Formula	Symmetry	Case	measured	Method	Result
ceria (CeO₂)	-	-	shear modulus 82.7 GPa (cubic fluorite, ceramic, ultrasonic shear sound speed and XRD density), Young's modulus 249 GPa (fluorite, polycrystal, 298 K), Poisson's ratio 0.3 (fluorite), C11 403 GPa (fluorite, single crystal, 298 K), C12 105 GPa (fluorite, single crystal, 298 K)	optB88-vdW	isotropic shear modulus 73.5 GPa; isotropic Young's modulus 194 GPa; isotropic Poisson's ratio 0.318; elastic constant C11 333 GPa; elastic constant C12 100 GPa; elastic constant C13 100 GPa
α-Sm	-	-	a = 3.621, c = 26.25 Å (9R, hexagonal axes)	PBE0	lattice constant a 3.716 Å; lattice constant c 26.742 Å
BIn₂O₁₂P₃	P6₃/m, no. 176	single point on the r2SCAN geometry	-	G₀W₀@r2SCAN	calculated least direct gap 7.51 eV
ordered chalcopyrite P₂SnZn	-	-	formation enthalpy -86.6 kJ/mol, or -0.224 eV/atom	PBEsol	energy of formation -0.18 eV per atom
clinopyroxene CaFeO₆Si₂	-	-	bulk modulus 118 GPa (hedenbergite, adiabatic)	r2SCAN+rVV10, Reuss's bound, as under hydrostatic pressure	bulk modulus 121 GPa
CePt	Cmcm	-	volume 23.78 Å³/atom (diffraction)	BEEF-vdW	volume 24.3 Å³ per atom
Nb2SnC MAX phase	P63/mmc	-	bulk modulus 180 GPa (211 MAX phase, hexagonal, powder, 300 K, high-pressure synchrotron XRD in DAC)	r2SCAN	bulk modulus 170 GPa
Tl-2212 (Ba₂CaCu₂O₈Tl₂)	-	-	Debye temperature 260 K (calorimetric)	r2SCAN+D3	longitudinal speed of sound 4.73 km/s; transverse speed of sound 2.63 km/s; Debye temperature 356 K
beta-K₂O₄S	-	-	-	r2SCAN	cohesive energy 4.34 eV per atom
lacunar spinel GaMo₄S₈	F4̄3m, no. 216	-	-	HSE06	spin moment of Mo 0.18 μB
α-Ag₃O₄V	-	single point on the r2SCAN geometry	-	PBE0	calculated band gap 2.77 eV
ClNbO₈Pb₂Se₂	P2₁, no. 4	-	ClNbO8Pb2Se2 (monoclinic): band gap 3.67 eV	revTPSS	calculated band gap 2.49 eV
O₂Zr	P4₂/nmc, no. 137	-	O2Zr (phase not stated): formation enthalpy -1100.6 kJ/mol, or -3.8023 eV/atom (298 K)	r2SCAN+D3	energy of formation -3.75 eV per atom
Na₂O₄S-V	-	-	static permittivity 7.9 (298 K)	r2SCAN+D3	static permittivity 5.1
Al₂₀LaV₂	Fd3̄m, no. 227	-	a = 14.622 Å (diffraction)	optB88-vdW	lattice constant a 14.615 Å
TlInP2Se6	P-1	-	volume 26.06 Å³/atom (175 K, diffraction)	HSEsol	volume 26.8 Å³ per atom
C15 Cr₂Zr	Fd3̄m, no. 227	-	-	HSEsol	isotropic shear modulus 44.7 GPa; isotropic Young's modulus 116 GPa; isotropic Poisson's ratio 0.293
cubic KO₃Ta	-	-	Debye temperature 594 K (cubic perovskite, from elastic constants, low-temperature limit)	BLYP	longitudinal speed of sound 7.09 km/s; transverse speed of sound 4.20 km/s; Debye temperature 581 K
hexagonal Br₃La	P6₃/m, no. 176	-	volume 30.98 Å³/atom (diffraction)	PBE+D3	volume 30.6 Å³ per atom
FeNbSb half-Heusler	-	-	-	revPBE+D3	elastic constant C33 352 GPa; elastic constant C44 76.2 GPa; elastic constant C66 76.2 GPa
hashemite (BaCrO₄)	-	-	band gap 2.63 eV	AM05	calculated least direct gap 2.97 eV
γ'-CMo	P6₃/mmc, no. 194	-	-	BLYP	elastic constant C33 438 GPa; elastic constant C44 118 GPa; elastic constant C66 162 GPa
demicheleite-(Cl) (BiClS)	Pnma, no. 62	-	volume 25.79 Å³/atom (diffraction)	rev-vdW-DF2	volume 25.8 Å³ per atom
YbP	Fm-3m	-	C11 270.3 GPa (NaCl structure, single crystal, Brillouin scattering), C12 150.4 GPa (NaCl structure, single crystal, Brillouin scattering)	BLYP	isotropic shear modulus 35.4 GPa; isotropic Young's modulus 88.5 GPa; isotropic Poisson's ratio 0.252; elastic constant C11 137 GPa; elastic constant C12 20.7 GPa; elastic constant C13 20.7 GPa
monoclinic CuF₂	P2₁/c, no. 14	-	formation enthalpy -539 kJ/mol, or -1.86 eV/atom (298 K)	BEEF-vdW, with its ensemble's spread	energy of formation -1.62 eV per atom
FeKO₂	Pbca, no. 61	-	formation enthalpy -691 kJ/mol (298 K, thermochemical tables)	RPBE	energy of formation -1.44 eV per atom
rhombohedral SbI3	R-3	on the r2SCAN+rVV10 structure	band gap 2.3 eV	r2SCAN+rVV10 with independent particles and HSE06's gap, where absorption reaches 1 per μm	calculated optical gap 2.62 eV
BFe₁₄Y₂	P4₂/mnm, no. 136	-	saturation moment per atom 1.74 μB (magnetisation measurement)	B3LYP	net moment 2.10 μB per atom
hcp Mg	P6₃/mmc, no. 194	-	shear modulus 17.3 GPa (A3, 298 K), Young's modulus 45 GPa (soft), Poisson's ratio 0.291 (293 K, isotropic aggregate), C11 59.7 GPa (experimental value quoted from the AIP Handbook), C12 26.2 GPa (hexagonal, single crystal, 293 K, ultrasonic), C13 20.8 GPa (single crystal, 298 K, adiabatic)	r2SCAN+D4	isotropic shear modulus 22.6 GPa; isotropic Young's modulus 57.1 GPa; isotropic Poisson's ratio 0.263; elastic constant C11 69.9 GPa; elastic constant C12 30.0 GPa; elastic constant C13 21.4 GPa
B₆La	Pm3̄m, no. 221	-	Young's modulus 478.56 GPa (293 K), Poisson's ratio 0.2, C11 453.3 GPa (single crystal, 300 K, sound velocity), C12 18.2 GPa (single crystal, 300 K, sound velocity)	r2SCAN	isotropic shear modulus 140 GPa; isotropic Young's modulus 334 GPa; isotropic Poisson's ratio 0.192; elastic constant C11 493 GPa; elastic constant C12 24.6 GPa; elastic constant C13 24.6 GPa
rock-salt BrLi	Fm3̄m, no. 225	-	formation enthalpy -1.815 eV/atom (298 K, thermochemical tables)	r2SCAN	energy of formation -1.74 eV per atom
BiCuOSe	P4/nmm, no. 129	-	bulk modulus 83 GPa (powder, synchrotron XRD in diamond anvil cell)	r2SCAN+rVV10	bulk modulus 91 GPa